First-principles data

Task: estimate the r²SCAN result for Ta2MoPd (P4/mmm).
Answer: cell length a 3.251 Å, lattice parameter c 6.276 Å, crystallographic density Dx 14.12 g/cm³ and avg. NN distance rNN 2.764 Å

Q: What does r2SCAN+rVV10 give for monoclinic AlBN₂ (Cm)?
A: The cell length a is 5.634 Å, the b is 2.710 Å, the lattice parameter c is 4.813 Å, the crystallographic density Dx is 3.059 g/cm³, the avg. NN distance rNN is 1.584 Å and the lattice angle β of the conventional cell is 103.6 degrees.

Task: estimate the r²SCAN result for orthorhombic BaMg₂O₃ (Immm) (at 12 GPa).
Answer: cell length a 3.495 Å, b 4.069 Å, lattice parameter c 10.24 Å, crystallographic density Dx 5.335 g/cm³, avg. NN distance rNN 2.090 Å and shortest bond length from Mg to its first coordination sphere 1.958 Å

Q: What does r²SCAN give for tetragonal FeCo₃Al₂ (P4/mmm)?
A: The cell length a is 2.837 Å, the lattice parameter c is 8.511 Å, the crystallographic density Dx is 6.946 g/cm³, the avg. NN distance rNN is 2.446 Å and the mean bond length at the Co site for 8-fold coordination is 2.457 Å.

Q: What does r²SCAN give for Mg2SeTe (P3m1)?
A: The cell length a is 4.391 Å, the lattice parameter c is 7.136 Å, the crystallographic density Dx is 3.556 g/cm³, the avg. NN distance rNN is 2.631 Å, the shortest bond length from Mg to its first coordination sphere is 2.572 Å and the distance from Mg to its farthest first-shell neighbor is 2.802 Å.

Q: What does r²SCAN give for tetragonal CaPdNiP₂ (I-4m2) (+3.6% uniaxial strain along [001])?
A: The cell length a is 3.979 Å, the lattice parameter c is 9.874 Å, the crystallographic density Dx is 5.675 g/cm³, the avg. NN distance rNN is 2.474 Å, the shortest bond length from P to its first coordination sphere is 2.274 Å and the distance from P to its farthest first-shell neighbor is 2.394 Å.

Q: What does r²SCAN give for eta-AuSn4 (Ccce) (-3% uniaxial strain along [100])?
A: The cell length a is 6.295 Å, the b is 12.20 Å, the lattice parameter c is 6.570 Å, the crystallographic density Dx is 8.845 g/cm³, the avg. NN distance rNN is 2.871 Å and the shortest bond length from Au to its first coordination sphere is 2.871 Å.
When AuSn4 (Ccce) is measured, a = 6.516 Å (298 K, Bond X-ray diffractometry, on the paper's own axes). When unstrained AuSn4 (η, PtSn4 type, Aea2) is measured, the density is 9.2 g/cm³.

Task: estimate the r²SCAN result for monoclinic K₂CaPbO₄ (P2/m).
Answer: cell length a 5.912 Å, b 3.456 Å, lattice parameter c 6.463 Å, crystallographic density Dx 5.140 g/cm³, avg. NN distance rNN 2.357 Å and lattice angle β of the conventional cell 107.7 degrees

Q: What does r²SCAN give for Mg3ScS4 (Cmmm)?
A: The cell length a is 7.435 Å, the b is 10.46 Å, the lattice parameter c is 3.645 Å, the crystallographic density Dx is 2.883 g/cm³ and the avg. NN distance rNN is 2.596 Å.

Task: estimate the r²SCAN result for monoclinic Hf₄NbMoC₆ (C2/m).
Answer: cell length a 16.76 Å, b 3.221 Å, lattice parameter c 5.586 Å, crystallographic density Dx 11.38 g/cm³, avg. NN distance rNN 2.268 Å and lattice angle β of the conventional cell 109.4 degrees

Task: estimate the r²SCAN result for zinc-blende HgS.
Answer: cell length a 5.938 Å, crystallographic density Dx 7.380 g/cm³, avg. NN distance rNN 2.571 Å and mean bond length at the Hg site for 4-fold coordination 2.571 Å
Measurements on it find a = 5.852 Å (β) and a density of 7.73 g/cm³ (β (black), powder).

Q: What does r²SCAN give for cubic LiSr₄B₃N₆ (Im-3m)?
A: The cell length a is 7.445 Å, the crystallographic density Dx is 3.814 g/cm³ and the avg. NN distance rNN is 1.799 Å.
As measured, it has a = 7.456 Å (cubic) and a density of 3.797 g/cm³ (cubic, X-ray density).

Q: What does r²SCAN give for clinopyroxene MgGeO₃ (C2/c)?
A: The cell length a is 9.603 Å, the b is 8.931 Å, the lattice parameter c is 5.163 Å, the crystallographic density Dx is 4.427 g/cm³, the avg. NN distance rNN is 1.798 Å and the lattice angle β of the conventional cell is 100.8 degrees.
Experimentally, MgGeO3 (C2/c) has a = 9.604, b = 8.937, c = 5.16 Å (298 K, X-ray powder diffraction, on the paper's own axes). Experimentally, MgGeO3 (ilmenite, R-3) has a density of 4.97 g/cm³.

Task: estimate the r²SCAN result for Zn3S2Te (P3m1).
Answer: cell length a 3.986 Å, lattice parameter c 9.769 Å, crystallographic density Dx 4.792 g/cm³, avg. NN distance rNN 2.377 Å, shortest bond length from Zn to its first coordination sphere 2.314 Å and distance from Zn to its farthest first-shell neighbor 2.636 Å

Q: What does r²SCAN give for tetragonal Li₂TlI₃ (P-4m2) (at 1 GPa)?
A: The cell length a is 4.290 Å, the lattice parameter c is 10.74 Å, the crystallographic density Dx is 5.034 g/cm³, the avg. NN distance rNN is 2.871 Å, the shortest bond length from I to its first coordination sphere is 2.702 Å and the distance from I to its farthest first-shell neighbor is 2.735 Å.

Q: What does r2SCAN+D3(BJ) give for orthorhombic Tl₂O₂ClI (Pmm2)?
A: The cell length a is 3.839 Å, the b is 4.163 Å, the lattice parameter c is 8.858 Å, the crystallographic density Dx is 7.075 g/cm³, the avg. NN distance rNN is 2.401 Å and the mean bond length at the I site for 2-fold coordination is 2.907 Å.